Computed values

| compound | symmetry | case | theory | remark | result | lab value |
|---|---|---|---|---|---|---|
| MnCl2 | R-3m | on the lattice of CoCl2 | rVV10 | - | incompressibility 45 GPa | unstrained MnCl2 (R-3m): bulk modulus 17.8 GPa |
| BeCdSSe | P3m1 | - | vdW-DF-cx | - | volume per atom 20.6 Å^3/atom | - |
| MgO2Zn | P-6m2 | +1.6% uniaxial strain parallel to [0001] | rigid-ion Morse (force field) | - | ΔE vs. the undeformed cell 1.720 meV/atom; uniaxial stress (tension positive) 3.026 GPa | - |
| BST50 | Pm | - | PBEsol | - | lattice parameter a 3.959 Å; cell parameter along the b axis 3.926 Å; c-axis lattice parameter 7.902 Å; calculated density 5.634 g/cc; average nearest-neighbor distance 2.061 Å; β (conventional cell) 90.15 degrees | - |
| NaSb3O9 | P6/mmm | -2% biaxial strain in the (0001) plane | PBE | - | out-of-plane strain ε⊥ for the (0001) orientation 0.285 % | - |
| NiTi2 | Fm-3m | - | r2SCAN | doubtful: it includes the strain energy of another functional's geometry | formation enthalpy 0.07 eV/atom | NiTi2 (Fd-3m): formation enthalpy -20 kcal/mol (298 K) |
| hexagonal-diamond germanium | P63/mmc | - | GFN1-xTB (tight binding) | - | volume per atom 24.3 Å^3/atom | Ge (Fd-3m): volume 22.64 Å³/atom (298 K, diffraction) |
| HfVS4 | P-6m2 | +0.8% biaxial strain in the (0001) plane | PBE+D3(BJ) | - | out-of-plane strain ε⊥ for the (0001) orientation -0.388 % | - |